Simulation summary

According to MACE-MPA-0 (machine-learned potential), AgSeO3 (space group P2_1/m) has a bulk modulus K of 56 GPa.
At the PET-OMAD-S (machine-learned potential) level, Ta2NbV2N5 (space group P3m1) shows a formation energy per atom of -1.33 eV/atom.
According to PET-OMat-S (machine-learned potential), Y2Co2Cu (space group Immm) (in the unit cell of Y2Ir2Cu) (remark: without LO-TO splitting) has a top zone-centre optical mode of 194 cm⁻¹.
At the r2SCAN level, SrMgCo2Si2 (space group P-3m1) shows a magnetic moment of 0.18 Bohr magnetons per atom.
According to r2SCAN, Zn3STe2 (space group P6_3mc) has a harmonic mean of the directional hole effective masses of 0.292 m_0.
According to r2SCAN, thortveitite-type Sc2Ge2O7 (space group C2/m) has an atomic volume of 12.5 Å3/atom.
At the PET-OMat-S+D3(BJ) (machine-learned potential) level, TlSbS3 (space group Cmc2_1) shows a lowest Γ-point phonon frequency excluding acoustic modes (imaginary reported as negative) of 35.27 cm⁻¹.
At the RPA@r2SCAN level, TiNb5 (space group C2/m) shows a formation energy per atom of 0.02 eV/atom.
According to RPA@r2SCAN, Rh2AgZn3 (space group Cmmm) has a formation energy per atom of -0.37 eV/atom.
At the SevenNet-0 (machine-learned potential) level, Ti3C2V (space group P6_3/mmc) shows a Hill-averaged shear modulus GH of 54.07 GPa, a VRH-averaged elastic modulus E of 142.9 GPa, an elastic stiffness c11 of 298.6 GPa, an elastic stiffness c12 of 107.7 GPa, an elastic stiffness c13 of 71.36 GPa and an elastic stiffness c33 of 167.4 GPa.
At the r2SCAN level, InAl2As3 (space group Imm2) (2 GPa) (remark: without LO-TO splitting) shows a top zone-centre optical mode of 370 cm⁻¹.
According to HSE06, CaZrB4 (space group P6/mmm) (remark: without LO-TO splitting) has a top zone-centre optical mode of 774 cm⁻¹.
According to r2SCAN, CrRh4 (space group I4/m) (+1% uniaxial strain along [100], other dimensions held) has an electronic DOS in a window of about ±0.2 eV centered on the Fermi energy of 0.970 states/eV per atom, a spin polarization P close to the Fermi level of 23.85 %, a maximum spin magnetic moment on a single atom of 2.897 μ_B, a total energy per atom referenced to zero strain of 1.669 meV per atom and a stress along the uniaxial loading direction (positive for tension) of 3.787 GPa.
As measured, unstrained Hf6PtAl2 (P-62m) has a = 7.905, c = 3.344 Å (polycrystal, X-ray powder diffraction). At the r2SCAN level, Hf6PtAl2 (space group P-62m) (under biaxial strain of -3% in the (11-20) plane) shows a unit-cell parameter a of 7.791 angstrom, a lattice constant c of 3.238 angstrom, a crystal density of 12.54 g/cm3, a mean NN distance of 2.793 angstrom, a smallest first-neighbour distance of hafnium of 2.674 angstrom and a longest Hf–neighbour distance in the first coordination sphere of 3.303 angstrom.
Measurements on GaSe (P63/mmc) find a volume of 24.24 Å³/atom (diffraction). According to r2SCAN+D3(BJ), γ-GaSe has an atomic volume of 24.5 Å3/atom.
At the SevenNet-l3i5 (machine-learned potential) level, TiV2N (space group P4/nmm) shows a Hill-averaged shear modulus GH of 66.06 GPa, a VRH-averaged elastic modulus E of 177.1 GPa, an elastic stiffness c11 of 348.9 GPa, an elastic stiffness c12 of 174.7 GPa, an elastic stiffness c13 of 102.7 GPa and an elastic stiffness c33 of 251.3 GPa.